DFT results

revTPSS run on NbTa2HfSi4 (Pmm2, no. 25) finished: density of states within about 0.2 eV of the Fermi level = 0.425 states/eV per atom
DFT-PBE run on GaAuScHf (F-43m, no. 216) finished: formation energy = -0.51 eV per atom
HSE06@PBE run on BiSb3Se6, 2D sheet finished: electron affinity = 4.68 eV
DFT-r2SCAN run on In2Hf4CN (P-3m1, no. 164) (remark: doubtful: it includes the strain energy of another functional's geometry) finished: formation energy = -1.02 eV per atom
RPBE run on RuHfSr2O6 (I4/m, no. 87), +1.6% uniaxial deformation along [100] finished: volume = 13.6 Å³ per atom
DFT-PBE run on TiZrBa2O6 (P4mm, no. 99) (remark: doubtful) finished: hole mass (harmonic mean over directions) = 1.243 m_e
SevenNet-l3i5 (machine-learned potential) run on Mg2SiO4 (Pbam) finished: volume = 9.1 Å³ per atom [measured: Mg2SiO4 (Pnma): volume 10.34 Å³/atom (diffraction)]
vdW-DF-C09 run on rhombohedral perovskite AlBiO3 finished: formation energy = -2.35 eV per atom
DFT (LDA) run on 1T-titanium ditelluride (P-3m1, no. 164), +2.4% uniaxial deformation along [1-100] finished: density of states within about 0.2 eV of the Fermi level = 0.460 states/eV per atom, mean Fermi velocity = 4.336 10⁵ m/s, energy relative to the unstrained cell = 3.654 meV/atom, uniaxial stress, positive in tension = 1.872 GPa
GW (G0W0@PBE) run on zinc-blende GaP (F-43m) finished: computed band gap = 2.20 eV [measured: band gap 2.26 eV (zinc blende, indirect)]
DFT-r2SCAN run on PbBa3O (Pm-3m, no. 221), at the lattice parameters of Sr3PbO (remark: doubtful: two programs disagree under PBEsol) finished: elastic constant C11 = 141.5 GPa, longitudinal speed of sound in a polycrystal = 4.153 km/s
DFT-PBEsol run on Ta2LiKO6 (C2, no. 5) finished: hole mass (harmonic mean over directions) = 1.605 m_e